Pb7Bi4Se13 [C2/m]; r2SCAN0; calculated E_g^dir 1.83 eV; vs experiment: band gap 0.29 eV (monoclinic)
double perovskite barium magnesium tungstate; DFT-LDA; formation enthalpy -3.13 eV/atom
Cs2SnP2Se6 [P21/c], on the r2SCAN+rVV10 structure; G0W0@HSE06; calculated E_gap 3.49 eV; vs experiment: band gap 2.06 eV (monoclinic)
V2CAs [P63/mmc]; LAK; longitudinal elastic wave velocity 7.61 km s⁻¹; shear sound velocity 4.44 km s⁻¹; Debye characteristic temperature 637 K; vs experiment: Debye temperature 444 K (211 MAX phase, calorimetric)
Li3Al2 [R-3m]; SCAN; unit-cell parameter a 4.448 Å; length of lattice vector c 14.096 Å; vs experiment: a = 4.508, c = 14.259 Å
hexagonal tungsten carbide [P-6m2]; r2SCAN+D4; compression modulus 410 GPa; vs experiment: bulk modulus 439 GPa (hexagonal)
rock-salt hafnium carbide [Fm-3m]; DFT (PBEsol); isotropic shear modulus 191 GPa; isotropic modulus of elasticity E 456 GPa; polycrystalline Poisson's ratio ν 0.195; C11 540 GPa; C12 104 GPa; C13 104 GPa; vs experiment: shear modulus 186 GPa (average shear modulus), Young's modulus 480 GPa (ceramic), Poisson's ratio 0.18 (298 K), C11 500 GPa (B1 NaCl, 298 K), C12 114 GPa (B1 NaCl, 298 K)
B19 TiPt [Pmma]; r2SCAN meta-GGA; V/N 15.5 Å³/atom; vs experiment: TiPt (Pm-3m): volume 16.26 Å³/atom (diffraction)
pyrite-type NiS2 [Pa-3]; revPBE; formation enthalpy -0.15 eV/atom; vs experiment: formation enthalpy -124.9 kJ/mol (298 K)
iron chromite (FeCr2O4) [Fd-3m]; r2SCAN+U; V/N 10.6 Å³/atom; vs experiment: volume 10.50 Å³/atom (diffraction)
scandium aluminate perovskite [Pnma]; r2SCAN+D4; compression modulus 233 GPa; vs experiment: bulk modulus 218 GPa (isothermal equation of state from diffraction to 5.2 GPa)
BaSm2ZnO5 [Pnma]; r2SCAN0; V/N 14.4 Å³/atom; vs experiment: volume 14.59 Å³/atom (diffraction)